Computed values

| formula | space group | system | experimental value | functional | computed E_g [eV] |
|---|---|---|---|---|---|
| GaAlN2 | R3m, no. 160 | - | - | PBE0@PBE | 4.65 |
| PbTiO3 | P4mm, no. 99 | - | - | GGA-PBEsol | 1.71 |
| W7Mo | P-4m2, no. 115 | - | - | GGA-PBEsol | 0.00 |
| zinc-blende AlP | F-43m | at 1.5 GPa | AlP (F-43m) at ambient pressure: band gap 2.45 eV (300 K, indirect absorption edge) | r²SCAN | 1.87 |
| half-Heusler ScNiSb | - | at 10 GPa | ScNiSb (F-43m) at ambient pressure: band gap 0.38 eV (Arrhenius fit of resistivity) | GGA-PBEsol | 0.29 |
| face-centered tetragonal In | - | at 2 GPa | In (I4/mmm) at ambient pressure: band gap 0 eV (a metal, no gap) | PW91 | 0.00 |
| ceria (CeO2) | - | at 2.5 GPa | CeO2 (Fm-3m) at ambient pressure: band gap 3.15 eV | GGA-PBEsol | 2.00 |
| LaRu2Si2 | Fmmm, no. 69 | - | LaRu2Si2 (ThCr2Si2 type, I4/mmm): band gap 0 eV (a metal, no gap) | LDA | 0.00 |
| CsCl-type MgHg | - | - | band gap 0 eV (B2, CsCl type, a metal, no gap) | GGA-PBEsol | 0.00 |
| rock-salt LiCl | Fm-3m | - | band gap 9.5 eV (approximate, exciton absorption not clearly separated, optical absorption) | HSE06@PBE | 7.88 |
| NaLi2P | Fm-3m, no. 225 | - | - | GW (G₀W₀@PBE) | 2.35 |
| AlBN2 | R3m | - | - | GGA-PBE | 3.14 |
| CaGaGeH | P3m1, no. 156 | - | - | HSE06@PBE | 0.88 |
| GeC | R-3m, no. 166 | +2.4% uniaxial strain along [0001], other dimensions held | - | GGA-PBEsol | 0.25 |
| Ga2AlP2As | P3m1 | - | - | HSE06@PBE | 2.15 |
| TiCuAl | I4mm, no. 107 | - | - | LDA | 0.00 |